DFT results

Within r2SCAN+rVV10, InOI (Pmmn) (remark: without LO-TO splitting) is found to have a highest zone-center phonon frequency of 601 cm-1. PbCl2 (P4/nmm) was studied in r2SCAN, where its net magnetic moment equals 0.0 μB/atom. NiBi2 (C2/m) was studied in r2SCAN, where its net magnetic moment equals 0.0 μB/atom. Y2IrIn8 (P4/mmm) was studied in isotropic Eliashberg theory in PBEsol, where its superconducting temperature by isotropic Eliashberg theory equals 0.0 K. L12 TiIr3 (Pm-3m) was studied in PBEsol, where its volume equals 14 Å³/atom. As measured, TiIr3 (Pm-3m) has a volume of 14.36 Å³/atom (diffraction). Within rev-vdW-DF2, CsKSn2P2 (P63/mmc) is found to have a density of 4.19 g/cm³ and an energy above competing phases of 20 meV/atom. VCrP (Pnma) was studied in r2SCAN, where its largest atomic moment equals 1.75 μB, its magnetisation equals 0.00 T, its size of the spin polarisation at Fermi level equals 0.0 % and its lead of parallel spins over the best other order equals -5 meV per magnetic atom. Within r2SCAN, TeO2 (P-421m) is found to have a density of 5.00 g/cm³, an energy above competing phases of 7 meV/atom and a cohesive energy of 3.70 eV/atom. In the lab, TeO2 (P41212) shows a cohesive energy of 241.8 kcal/mol, or 3.495 eV per atom. In the lab, TeO2 (tetragonal, P41212) shows a density of 6.018 g/cm³ (298 K, X-ray density). NaSbTeO6 (Imma) was studied in r2SCAN, where its formation energy equals -1.4 eV/atom. Within r2SCAN, LaPdIn (P-62m) is found to have a volume of 24 Å³/atom. Within r2SCAN, Li2YCu2Si2 (R-3m) is found to have a resistivity at 300 K of a square wire 8 nm wide in r2SCAN of 20.8 μΩ cm. Li3AgSe2 (Ibam) was studied in a calculation of effective masses (r2SCAN on HSE06's structure, without spin-orbit coupling), where its mean hole mass in r2SCAN equals 0.74 mₑ, its density-of-states mass of the electrons equals 0.78 mₑ, its electron mass in the lightest direction equals 0.38 mₑ, its electron mass in the heaviest direction equals 0.50 mₑ, its electrons' distance to the next band at their edge equals 0.16 eV and its density-of-states mass of the holes equals 0.93 mₑ. Within r2SCAN, NiAuSb2 (P-3m1) is found to have a width of the hyperbolic range of photon energy of 0.00 eV, a chroma C* of 4, a lightness L* of 84, a redness a* of 1, a yellowness b* of 4 and a least plasma energy over polarisations of 5.03 eV. Sn2IF3 (Cmcm) was studied in r2SCAN+rVV10, where its net magnetic moment equals 0.0 μB/atom. Within r2SCAN+rVV10, Ag2MgI4 (I-42m) is found to have a static dielectric constant of 6. SrNi2Ge (P63/mmc) was studied in r2SCAN, from the Fermi surface, where its mean plasma frequency equals 5.29 eV.